DFT results

columbite-type NiV₂O₆, (010) facet; r²SCAN+U+rVV10; χ (semilocal DFT): 6.05 eV; ionization energy (IE) calculated with a semilocal XC functional: 8.15 eV
Zn₅Se₄S in #82, against: water; G0W0@r²SCAN; theoretical G0W0 band gap: 2.90 eV; vs experiment: ZnS0.2Se0.8 (P63mc): band gap = 2.84 eV (nanostructure, UV-vis absorption edge)
Be₂SnGeAs₄ in #82; r²SCAN with spin-orbit coupling; spin-orbit split-off energy Δ_SO (r2SCAN): 0.322 eV; spin splitting at the top of the valence band with the r2SCAN meta-GGA: 0.000 meV; linear spin-splitting coefficient at the valence band maximum (r2SCAN): 0.08 eV Å; Rashba contribution to the spin texture at the valence band edge (r2SCAN): 0.00 %; conduction-band-edge spin splitting calculated with r²SCAN: 0.000 meV
KPtSb₂ in #63, (010) facet; r²SCAN+rVV10; surface energy per unit area: 0.55 J/m²
2H-BaCoO3 in P63/mmc; r²SCAN+rVV10; atomic volume: 12.8 Å³ per atom; vs experiment: BaCoO3 (P-6m2): volume = 13.11 Å³/atom (diffraction)
NbGeSb in #129; DFT (r2SCAN); ΔH_f: -0.37 eV/atom
BiNi₂BP₂O₁₀ in #11; r²SCAN+U; shear modulus: 65 GPa; elastic modulus (E): 166 GPa
Hf11N12 in P-1, (21-1) surface; DFT (PBEsol); WF: 2.39 eV
NaCa2Ge3O8(OH) in P-1; DFT (r2SCAN); density: 3.73 g/cm³; ΔE vs. competing phases: -14 meV atom⁻¹; cohesion energy: 5.04 eV/atom
MnFe4Ga in P-1; DFT (r2SCAN); atomic volume: 12.5 Å³ per atom
Ga₄SnSb₂Te in #82; hybrid DFT (HSE06); theoretical E_g: 0.70 eV
CaLa₂Te₄ in #122; hybrid DFT (HSE06); theoretical E_g: 1.87 eV
Sr₇Mn₄InSb₄O₂₄ in #1; hybrid DFT (HSE06); magnetization M: 0.03 Bohr magnetons per atom
La₇BiTa₈O₈N₁₆ in #42, (101) facet; DFT (r2SCAN); surface energy per unit area: 1.39 J/m²
Ca₇PdF₁₆ in #166; PBE0 (remark: the magnetic order is undecided); site magnetic moment (max.): 1.52 μ_B; magnetization: 0.07 T; energy by which FM order is favored over the best competing order: 0.0 meV per magnetic atom
Cu₅Ge₂ in #63, hydrogen interstitial (Hᵢ); DFT (r2SCAN); binding energy for single-H insertion: -0.51 eV; change in cell volume induced by one extra hydrogen atom: 3.0 Å³; H-induced change in net cell magnetic moment (one atom added): 0.00 μ_B
LiRhGe₄ in #140, (114) facet; r²SCAN+rVV10; surface energy per unit area: 0.95 J/m²
Cu₁₆Mg₇PdGe₈Te₃₂ in #121, (001) facet; r²SCAN+rVV10; surface energy per unit area: 0.50 J/m²
CaGa₂S₄ in #14; hybrid DFT (HSE06); theoretical direct band gap: 3.54 eV; density: 3.18 g/cm³; ΔE vs. competing phases: -35 meV atom⁻¹; vs experiment: CaGa2S4 (orthorhombic, Fddd): band gap = 4.2 eV
Hf₃TiO₈ in #121; r²SCAN+rVV10; magnetization M: 0.00 Bohr magnetons per atom
Sr₂SiO₄ in #62; hybrid DFT (HSE06); theoretical E_g: 5.20 eV
LiPd₂Sn in #225, (221) facet; DFT (r2SCAN); surface energy per unit area: 1.02 J/m²
Ag₃Au₃In in #176; DFT (r2SCAN); theoretical E_g: 0.00 eV
SrAl₂Te₂Se₂ in #66; hybrid DFT (HSE06); theoretical direct band gap: 3.32 eV
Mg2MnSbO6 in P1; r²SCAN+U; site magnetic moment (max.): 3.35 μ_B; magnetization: 0.00 T; energy by which FM order is favored over the best competing order: -2 meV per magnetic atom
chalcopyrite MgSnAs₂, (110) facet; the study of adsorption in HSE06 (starting from r²SCAN+rVV10's structures); HSE06 adsorption energy of H: -0.07 eV
La₂Ru₁₂P₇ in #174; DFT (r2SCAN); density: 9.24 g/cm³; ΔE vs. competing phases: -35 meV atom⁻¹; cohesion energy: 5.89 eV/atom; electronic density of states at the Fermi level N(E_F): 0.43 per eV per atom
spinel MgGa2O4 in Fd-3m; hybrid DFT (HSE06); min[E_CB2(k) − E_CB1(k)] for k near the CBM (HSE06, up to 5 eV): 2.88 eV
NaTbSe₂ in #166, (101̄4) facet; band alignment (HSE06, as a correction to r²SCAN+rVV10) (remark: about 1.8 eV more on a face of like energy; 4f levels left out); electron injection barrier from GaAs at the most stable face (HSE06): 0.94 eV
Ti₂SnO₆ in #136; derived from HSE06, and from the study of self-trapping (r²SCAN, with the carrier's self-interaction removed), with any spin-orbit correction; theoretical energy gap, corrected for any spin-orbit coupling, minus the depth of the self-trapped hole (STH) state measured from the VBM: 2.08 eV
SrPb₂O₃ in #62; DFT (r2SCAN); bulk elastic modulus: 25 GPa
BaGaAlS₄ in #70; r²SCAN+rVV10; density: 3.41 g/cm³; ΔE vs. competing phases: 0 meV atom⁻¹; cohesion energy: 4.62 eV/atom